Computed values

Crystal; Symmetry; Case; Theory; Remark; Result; expt.
zeta-niobium pentoxide; -; +1.6% uniaxial strain along [010]; DFT (r2SCAN); doubtful: differences from other cells or methods may come from unequal k-meshes, smearings or other settings; electron effective mass 1.26 electron masses; unstrained Nb2O5 (phase not stated): electron mass 3 m_e (density-of-states)
Ge2Bi2Te5; Cm, #8; +2% biaxial strain in the (010) plane, other dimensions held; DFT-PBEsol; -; "mean distance to the nearest neighbour 2.872 Å; shortest distance from Te to its first shell of neighbours 2.738 Å; longest distance from Te to its first shell of neighbours 3.370 Å"; -
Li2TaNbO6; R-3; -; DFT (LDA); -; theoretical smallest direct gap 2.968 eV; -
L12 PtNi3; -; -; EAM (force field); -; bulk modulus 211 GPa; -
calcium stannate (CaSnO3); Pm-3m, #221; on the lattice of CaTiO3; WC; -; lowest optical phonon at the zone centre (negative if imaginary) -116.2 cm⁻¹; -
NbW2Ta; P2/m, #10; -; DFT (r2SCAN); -; "shortest distance from W to its first shell of neighbours 2.785 Å; longest distance from W to its first shell of neighbours 2.805 Å"; -
MoCrTe4; P-6m2, #187; +2.25% shear strain between [11-20] and [1-100]; rev-vdW-DF2; -; "mean distance to the nearest neighbour 2.704 Å; shortest distance from Cr to its first shell of neighbours 2.675 Å; longest distance from Cr to its first shell of neighbours 2.686 Å"; -
Pt3PdGeSi3; Pm; -; DFT (r2SCAN); -; formation energy -0.61 eV per atom; -
ZrRuC; P-62m, #189; -; BLYP; -; volume 13.4 Å³ per atom; -
hafnium monosilicide (HfSi); P63/mmc, #194; at 4.5 GPa; DFT-PBE; -; "lattice constant a 3.675 Å; lattice constant c 6.631 Å; density 8.844 g/cm³; mean distance to the nearest neighbour 2.693 Å; shortest distance from Hf to its first shell of neighbours 2.693 Å; longest distance from Hf to its first shell of neighbours 2.693 Å"; HfSi (FeB type, Pnma) at ambient pressure: density 10.27 g/cm³
cesium tin(IV) iodide double perovskite; -; -2% biaxial strain in the (001) plane; PET-MAD-S 1.6+D3(BJ) (machine-learned potential); without LO-TO splitting; highest zone-center phonon 166 cm⁻¹; -
La4310 (La4Ni3O10); I4/mmm, #139; +1.5% uniaxial strain along [001], other dimensions held; DFT-PBEsol; doubtful; largest spin moment on one atom 0.103 μB; -
Zr3Mo3Si2; R32, #155; -; PET-OMAD-S (machine-learned potential); -; volume 16.6 Å³ per atom; -
rhenium tetraboride (ReB4); Immm, #71; +2.25% biaxial strain in the (010) plane; DFT-PBE; -; "lattice constant a 3.062 Å; lattice constant b 4.885 Å; lattice constant c 5.810 Å; density 8.770 g/cm³; mean distance to the nearest neighbour 1.884 Å; shortest distance from Re to its first shell of neighbours 2.218 Å"; -
Sr2TiMnO6; P4/mmm, #123; -; DFT-PBEsol; "not the ground state; doubtful"; "density of states within about 0.2 eV of the Fermi level 0.090 states/eV per atom; spin polarisation near the Fermi level 94.17 %"; -
HfZrNbN3; P3m1; +1.5% biaxial strain in the (0001) plane, other dimensions held; DFT-PBE; doubtful; energy relative to the unstrained cell 9.519 meV/atom; -
NiSnO2Cl2; -; 2D slab, +0.75% uniaxial strain along a shortest lattice vector; DFT (LDA); -; "largest spin moment on one atom 1.463 μB; energy relative to the unstrained cell 0.375 meV/atom"; -
Ge2C; I-4m2, #119; -; rVV10; doubtful; density of states within about 0.2 eV of the Fermi level 0.068 states/eV per atom; -
AgInBi; Imm2, #44; +2% uniaxial strain along [010]; DFT (r2SCAN); -; "density of states within about 0.2 eV of the Fermi level 0.394 states/eV per atom; mean Fermi velocity 10.30 10⁵ m/s; uniaxial stress, positive in tension 0.646 GPa"; -
HfMoCN; P3m1, #156; -; DFT-PBEsol; -; "lattice constant a 2.996 Å; lattice constant c 5.513 Å; density 11.64 g/cm³; mean distance to the nearest neighbour 2.182 Å; shortest distance from Mo to its first shell of neighbours 2.145 Å; longest distance from Mo to its first shell of neighbours 2.181 Å"; -
MnPt2Ni9; P4/mmm, #123; -; DFT-PBE; -; formation energy -0.08 eV per atom; -
EuMnSb2; I4/mmm, #139; -; PET-OMat-S (machine-learned potential); not the ground state; "shear modulus (Hill average) 24.88 GPa; Young's modulus (Hill average) 50.08 GPa; elastic constant C11 57.36 GPa; elastic constant C12 14.61 GPa; elastic constant C13 0.06 GPa; elastic constant C33 25.57 GPa"; -
Pd4AuCuSn2; Amm2, #38; -; DFT (r2SCAN); -; volume 16.3 Å³ per atom; -
wurtzite cadmium sulfide; P63mc, #186; -; SevenNet-0 (machine-learned potential); -; volume 26.3 Å³ per atom; volume 25.12 Å³/atom (diffraction)
cementite (Fe3C); Pnma; -; DFT (r2SCAN); -; formation energy 0.13 eV per atom; formation enthalpy 25.1 kJ/mol (298 K)
zinc-blende ZnS; -; +2.4% biaxial strain in the (001) plane; GLLB-SC; -; theoretical band gap 3.48 eV; unstrained ZnS (zincblende, F-43m): band gap 3.68 eV (300 K)
RbCuMnN2; P-4m2, #115; at 6 GPa; DFT-PBE; -; "density of states within about 0.2 eV of the Fermi level 0.445 states/eV per atom; spin polarisation near the Fermi level 63.41 %; largest spin moment on one atom 2.522 μB"; -
Tl2Na3Ag3Se4; Cm, #8; -; HSE06@PBE; -; theoretical band gap 1.66 eV; -
stannite Cu2CdSnSe4; I-42m; -0.5% biaxial strain in the (001) plane; PET-MAD-S 1.6 (machine-learned potential); -; volume 24.5 Å³ per atom; unstrained Cu2CdSnSe4 (I-42m): volume 24.26 Å³/atom (diffraction)
Sb2Ni2Ga2O9; Pbam, #55; -; DFT (r2SCAN); -; magnetic moment 0.22 μB per atom; -
LaYGa2S6; P4/mmm, #123; -; TPSS; -; density of states within about 0.2 eV of the Fermi level 0.208 states/eV per atom; -
Rb2SnGeI6; P4/mmm; -; PBEsol+D3; -; volume 42.4 Å³ per atom; -